BiScO3 (bismuth scandate) (Pnma), +3% uniaxial deformation along [100] by SevenNet-l3i5 (machine-learned potential) => mean atomic volume 13.5 A^3/atom [lab value: unstrained BiScO3 (C2): volume = 13.73 Å³/atom (diffraction)]
Zr2Fe (I4/mcm), +1.5% uniaxial strain along [100], other dimensions held by PET-OMat-S (machine-learned potential) => softest optical mode frequency at q = 0 (negative if unstable) 79.55 cm^-1
BaHfTi2O7 (Imma), at 16 GPa by HSE06 hybrid DFT => calculated energy band gap 4.24 eV
InAlSb2 (P3m1), under biaxial strain of -0.5% in the (0001) plane by PET-OMAD-S (machine-learned potential) => E(ε) − E(0) 0.462 meV/atom, average in-plane stress (σ_xx + σ_yy)/2 (tensile > 0) -0.468 GPa
SiGe (P-6m2), under biaxial strain of +1.6% in the (10-10) plane by CHGNet 0.3.0 (machine-learned potential) (remark: without LO-TO splitting) => ω_max(Γ) 346 cm^-1 [lab value: Si0.5Ge0.5 (diamond-type random alloy, Fd-3m): highest zone-centre phonon = 490 cm⁻¹ (film, 300 K, Raman scattering)]
Co2NiCu (I4/mmm) by SCAN => mean atomic volume 10.7 A^3/atom
Ga2PAs (P-4m2), [110], [001] shear strain component = +1.5% by GW (G₀W₀@PBEsol) => calculated energy band gap 1.45 eV [lab value: unstrained Ga2PAs (alloy, F-43m): band gap = 2.0 eV (300 K)]
WSeO6 (P4mm) by SevenNet-l3i5 (machine-learned potential) => mean atomic volume 13.6 A^3/atom
Ga7Sb2As5 (R3m) by DFT-LDA => formation energy per atom -0.24 eV per atom
GeSiO4 (P-421m), +0.5% uniaxial strain along [001] by PET-MAD-S 1.6 (machine-learned potential) => mean atomic volume 8.6 A^3/atom
Rb4SnPtBr12 (P-3m1) by HSE06 hybrid DFT => calculated energy band gap 2.44 eV
rock-salt YSb (Fm-3m), at 3 GPa by DFT-LDA => density of states within about 0.2 eV of the Fermi energy 0.148 states/eV per atom
cubic zinc sulphide by PBE+D3(BJ) => calculated direct band gap 2.174 eV [lab value: band gap = 3.8 eV (cubic, single crystal)]
Ga3AlP3As (R3m) by GGA-PBEsol => calculated energy band gap 1.36 eV
corundum-type vanadium(III) oxide (R-3c) by LAK => density of states within about 0.2 eV of the Fermi energy 0.344 states/eV per atom, largest on-site spin moment 1.661 μ_B [lab value: ordered moment = 1.2 μB (for V)]
SnWO5 (I4mm), at 1.5 gigapascals by PET-OMat-S (machine-learned potential) => mean atomic volume 19.0 A^3/atom